First-principles data

compound & symmetry & system & method & remark & result & measured \\
\hline
WS2 containing 10^20.2 Ta atoms/cm³, grown at 1100 °C and anion richness 0 (0 = anion-poor, 1 = anion-rich) & - & - & VASP (PBEsol with hybrid band edges) & in holes, at the solubility limit & common logarithm of the doping limit per cubic centimetre 20.57 & - \\
layer of MgCd3Se4 on +1%-strained Ga3InAs4, starting with the cation plane & - & - & DFT-PBEsol & - & abs(ε_barrier) 3.66 % & - \\
Cu7Ba2Sb & P312 & - & DFT (r2SCAN) & - & magnetization M 0.00 Bohr magnetons per atom & - \\
Co2Gd3P5 & I4/mmm & - & DFT (r2SCAN) & - & atomic volume 18.4 Å³ per atom & - \\
K2Na3La3O7 & P3m1 & - & DFT (r2SCAN) & - & ρ 4.19 g/cc; decomposition energy (negative if stable) 79 meV atom⁻¹; cohesive energy (E_coh) 4.93 eV atom⁻¹ & - \\
TiHCl & R-3m & - & r2SCAN+rVV10 & the magnetic order is undecided & max. atomic moment 0.08 μB; net magnetization 0.04 T; absolute value of the spin polarization at EF 24 %; energy of the lowest non-ferromagnetic order relative to the ferromagnetic state 0.0 meV per magnetic atom & - \\
CeBaN2 & P6_3/mmc & - & hybrid DFT (HSE06) & - & calculated band gap 1.49 eV & - \\
TlBiAs2O8 & I-4 & - & r2SCAN+rVV10 & - & ρ 7.93 g/cc; decomposition energy (negative if stable) 3 meV atom⁻¹; cohesive energy (E_coh) 4.16 eV atom⁻¹ & - \\
PtPrP & P6_3/mmc & - & DFT (r2SCAN) & 4f moments left out & magnetization M 0.00 Bohr magnetons per atom & - \\
Ce-activated {Ca10Y2}[Ga6Mg2](Si12)O48 & - & - & DFT-PBEsol & - & a_host 12.002 Å & - \\
SnGeS2 & Pmc2_1 & (010) surface plane & HSE06, with the vacuum from r2SCAN+rVV10 & - & IP (HSE06) 4.75 eV; electron affinity χ of the lowest-energy surface calculated with HSE06 3.40 eV & - \\
TlBaOBr & C2/m & - & rev-vdW-DF2 & - & ρ 5.81 g/cc & - \\
Ni2KS2 & I4/mmm & - & DFT-PBE & - & ρ 3.96 g/cc; decomposition energy (negative if stable) 52 meV atom⁻¹; cohesive energy (E_coh) 3.91 eV atom⁻¹; total DOS at the Fermi energy 0.95 per eV per atom & - \\
lanthanum oxide iodide (LaOI) & P4/nmm & - & hybrid DFT (HSE06) & - & calculated minimum direct band gap 4.64 eV & band gap 4.82 eV (powder, diffuse reflectance) \\
AlNi4La & Cmmm & (100) surface plane, spin-unpolarized & DFT (r2SCAN) & - & workfunction 3.51 eV & - \\
BaLu2Rh6 & P-3m1 & (0001) surface & DFT-PBE & - & workfunction 2.12 eV & - \\